DFT-PBEsol gives L12 MgAg3 [Pm-3m] a volume of 17.0 Å³ per atom. In experiments on MgAg3 (Pm-3m), the volume is 17.34 Å³/atom (diffraction). DFT (LDA) predicts that ZrSnO4 [C2] (biaxially strained by +1.5% in the (001) plane, cell otherwise fixed) (remark: doubtful: a control may not isolate what it is meant to, or may not be quite as described) has an electron effective mass of 0.73 electron masses. r2SCAN+rVV10 gives HgPbSb2Te5 [P3m1] a calculated band gap of 0.00 eV. DFT-PBEsol predicts that colquiriite-type LiCaCrF6 has a volume of 12.1 Å³ per atom. MACE-MPA-0 (machine-learned potential) gives ordered TiGa0.5Al0.5 [P4/mmm] ((001)-plane biaxial strain: +2.25%) an energy relative to the unstrained cell of 7.471 meV/atom and a mean in-plane stress, positive in tension of 3.244 GPa. DFT-PBEsol predicts that zinc-blende BeSe [F-43m] has a static dielectric constant of 7.7. EAM (force field) predicts that Co9Ag [Amm2] has a lowest optical phonon at the zone centre (negative if imaginary) of 119.3 cm⁻¹. DFT-PBEsol predicts that Ca2Fe2OS2F2 [I4/mmm] (using the Sr2Fe2OS2F2 cell parameters) (remark: doubtful) has a density of states within about 0.2 eV of the Fermi level of 0.545 states/eV per atom and a spin polarisation near the Fermi level of -30.39 %. DFT-PBE gives LaIn6 [P4/nbm] a density of states within about 0.4 eV of the Fermi level of 0.263 states/eV per atom. DFT-PBE predicts that CuGaAsBr [I212121] (+3.38% shear strain between [100] and [010]) (remark: doubtful) has a shear stress of 1.103 GPa. rSCAN gives CuSiSb2 [P4/mmm] (pressurized to 4 GPa) (remark: doubtful) a mean Fermi velocity of 10.63 10⁵ m/s. SevenNet-l3i5 (machine-learned potential) gives ErNbMo4 [F-43m] (ε_[110] = -2%, uniaxial) a volume of 18.1 Å³ per atom. DFT (r2SCAN) gives ScNiBi [F-43m] (using the ScNiSb cell parameters) a mean distance to the nearest neighbour of 2.634 Å and a mean distance from the Bi site to its 4 nearest neighbours of 2.634 Å. GFN1-xTB (tight binding) predicts that zinc blende Si0.5Ge0.5 ((001)-plane biaxial strain: -0.75%) (remark: without LO-TO splitting) has a highest zone-center phonon of 338 cm⁻¹. As measured, Si0.5Ge0.5 (diamond-type random alloy, Fd-3m) has a highest zone-centre phonon of 490 cm⁻¹ (film, 300 K, Raman scattering). DFT (r2SCAN) gives InPbSi [P63/mmc] (at 0.5 GPa) a volume of 24.4 Å³ per atom. WC gives GaAlNP [R3m] a volume of 15.3 Å³ per atom. DFT-PBEsol gives InBSb2 [R3m] (pressurized to 3 GPa) a density of states within about 0.2 eV of the Fermi level of 0.274 states/eV per atom and a mean Fermi velocity of 5.513 10⁵ m/s. DFT-PBE predicts that YLuSi2O7 [C2] (ε_[001] = +1.6%, uniaxial) (remark: doubtful) has a hole mass (harmonic mean over directions) of 2.748 m_e. rSCAN gives Ti2Nb3VN6 [P3m1] a density of states within about 0.4 eV of the Fermi level of 0.470 states/eV per atom. SevenNet-0 (machine-learned potential) predicts that Pb5CdS6 [C2/m] has a formation energy of -0.53 eV per atom. HSE06@PBE gives a two-dimensional crystal of W3SSe5 (remark: doubtful) an electron affinity of 3.12 eV. MACE-MPA-0 (machine-learned potential) predicts that FeAu2Ni4 [R-3m] (remark: without LO-TO splitting) has a highest zone-center phonon of 262 cm⁻¹. DFT-PBEsol predicts that ordered Ga0.8In0.2N [R-3m] has a bulk modulus of 218 GPa. DFT-PBE gives a two-dimensional crystal of ordered GaSe0.5S0.5 (uniaxially strained by +2% along a shortest lattice vector) (remark: doubtful) an ionization energy of 5.87 eV. r2SCAN+rVV10 gives In2AlAsSb2 [P3m1] (+3% biaxial strain in the (0001) plane) a volume of 32.0 Å³ per atom. vdW-DF gives SiGe2C [P3m1] (remark: doubtful: it relaxed to a cell whose proportions differ from the given one's by over 8%) a volume of 19.9 Å³ per atom. PW91 gives Ga4As3Bi [Pmm2] (pressurized to 2 GPa) a density of states within about 0.2 eV of the Fermi level of 0.010 states/eV per atom. DFT-PBE predicts that GeC2O6 [C222] (remark: doubtful) has a hole mass (harmonic mean over directions) of 2.386 m_e. PBE+D3(BJ) predicts that AsVSe4 [P-6m2] has a density of 5.854 g/cm³, a mean distance to the nearest neighbour of 2.575 Å, a lattice constant a of 3.355 Å, a lattice constant c of 12.85 Å and a mean distance from the As site to its 6 nearest neighbours of 2.648 Å. DFT-PBE predicts that GeSiO4 [Ima2] has a volume of 20.9 Å³ per atom. DFT (r2SCAN) predicts that Ir2GaPb [P-6m2] has a mean Fermi velocity of 4.404 10⁵ m/s. DFT (r2SCAN) predicts that GeSSe [Cc] (remark: doubtful: it includes the strain energy of another functional's geometry) has an energy relative to the I212121 order of 1.033 meV/atom.